Computed values

| crystal | symmetry | system | functional | remark | calculated band gap Eg [eV] | lab value |
|---|---|---|---|---|---|---|
| ScTiN2 | P4/nmm | 2 + 2 superlattice | GGA-PBE | - | 0.0 | - |
| Li4ClF3 | Pm-3m | - | HSE06@PBE | - | 9.3 | - |
| TcKS4 | I41/a | - | LAK | - | 0.8 | - |
| cubic CsCdCl3 | Pm-3m | - | PBEsol+D3 | - | 1.7 | CsCdCl3 (P63/mmc): optical gap 4.75 eV (optical absorption) |
| 2H-carborundum | P63mc | - | HSE06@PBE | - | 3.2 | band gap 3.33 eV (optical) |
| Ga2NAs | P-4m2 | - | HSE06 | - | 0.0 | - |
| Cs2AgBiBr6 (caesium silver bismuth bromide) | Fm-3m | - | revPBE | - | 1.3 | band gap 1.79 eV (single crystal, 300 K, diffuse reflectance) |
| anatase-type tin(IV) oxide | - | - | GW (G0W0@PBE) | - | 3.2 | SnO2 (P42/mnm): band gap 3.62 eV (300 K) |
| GeC | R-3m | -2.4% biaxial strain in the (0001) plane | GFN1-xTB (tight binding) | - | 1.2 | - |
| fluorite-type cobalt disilicide | - | pressurized to 4 GPa | AM05 | - | 0.0 | - |
| YKS2 | R-3m | - | PW91 | - | 2.3 | YKS2 (R-3m): optical gap 4.01 eV (at room temperature, from photoluminescence excitation spectra, on an Eu-doped single crystal) |
| LT-PtTiGe | - | - | GW (G0W0@PBE) | - | 1.3 | - |
| Al5Cu | P2/m | - | GGA-PBEsol | - | 0.0 | - |
| Pt5Ca | P6/mmm | - | WC | - | 0.0 | - |
| ZrTiO4 | I41/amd | - | GGA-PBEsol | - | 3.4 | ZrTiO4 (alloy, Pbcn): band gap 3.65 eV (diffuse reflectance at room temperature) |
| Ni2YSi2 | I4/mmm | - | GGA-PBE | - | 0.0 | - |
| Pt4TeS3 | I-42m | - | GGA-PBEsol | - | 0.2 | - |
| niobium indium carbide MAX phase | P63/mmc | - | WC | - | 0.0 | band gap 0 eV (a metal, no gap) |
| zinc-blende boron monophosphide | - | uniaxially strained by -1% along [111] | GGA-PBE | - | 1.1 | unstrained BP (zinc blende, F-43m): band gap 2.0 eV |
| ordered Sc0.75Ga0.25N | R-3m | - | LDA | - | 0.4 | - |
| ordered Si0.5Sn0.5 | P-6m2 | - | GGA-PBE | doubtful: the gap is so narrow that the bands may be crossed or inverted | 0.1 | - |
| ordered Cd0.5Zn0.5S | P-4m2 | (001) in-plane biaxial strain of +2.4%, no out-of-plane cell relaxation | HSE06@PBE | - | 2.4 | - |
| hexagonal trilithium antimonide | P63/mmc | - | GGA-PBEsol | - | 0.4 | band gap 1.0 eV (hexagonal, n-type) |
| Ge2Si | I41/amd | +2% biaxial strain in the (001) plane | GGA-PBEsol | - | 0.2 | - |